Simulation summary

SrRh2SiGe (Cmme), point defect Sb_Si, 1 in 6; DFT-HSE06; density of states within about 0.4 eV of the Fermi level 0.383 states/eV per atom
(110) LaPt surface (Fm-3m), 4.2 Å film; DFT-r2SCAN; density of states within about 0.2 eV of the Fermi level 0.924 states/eV per atom
Ta3V2N5 (P-6m2), point defect O_N (site 1 of 3), 1 in 20; WC; density of states within about 0.4 eV of the Fermi level 0.133 states/eV per atom
In4GaTe5 (Immm); r2SCAN+SOC (remark: doubtful: it includes the strain energy of another functional's geometry); formation energy -0.35 eV per atom
BiTaO4 (P-1), Zr substituting for Bi (site 2 of 2), 1 in 4; DFT-HSE06; calculated widest gap near the Fermi level 4.189 eV; calculated gap between filled and empty levels 0.000 eV; vs lab value: undoped BiTaO4 (P-1): band gap 3.06 eV (powder, UV-vis diffuse reflectance)
(001) CoGa2 surface (Cmcm), 17.2 Å film; DFT-HSE06; density of states within about 0.2 eV of the Fermi level 0.279 states/eV per atom
Ag2SnSe3 (Imm2); PET-OMat-S (machine-learned potential); formation energy -0.25 eV per atom
YZr11 (P6/mmm), Dy substituting for Y, 1 in 4; DFT-PBEsol (remark: doubtful); substitution energy 0.02 eV
Ir3PtGa4 (P4/mmm), point defect Zn_Ga (14-fold site), 1 in 16; DFT-r2SCAN; lattice constant a 2.912 Å; lattice constant c 13.30 Å; mean distance from the doped site to its 14 nearest neighbours 2.798 Å; change in volume per atom -0.237 %
HgB2C8N8 (P-3m1); r2SCAN+D3(BJ)+SOC; volume 16.4 Å³ per atom
(110) Sc5GeS4 surface (I4/m), 11.7 Å film; DFT-PBEsol; calculated band gap 0.00 eV
TaNbAsP (P1), point defect Hf_Nb (next to 2 As and 4 P), 1 in 12; MACE-MPA-0 (machine-learned potential); substitution energy -0.53 eV
BiGaSnTe (R3m), point defect Bi_Ga^{0}, 28-atom cell, from the pure elements; r2SCAN+D3(BJ); formation energy 0.88 eV
(010) Ge5S2SeTe2 surface (Cm), 7.9 Å film; DFT-PBEsol; calculated smallest direct gap 0.605 eV
La2Sc2BiSb (I4mm); SevenNet-0 (machine-learned potential); formation energy -0.82 eV per atom
(010) Ag2HgSiSe3Te surface (Cm), 8.3 Å film; DFT-PBEsol; ionization energy 5.66 eV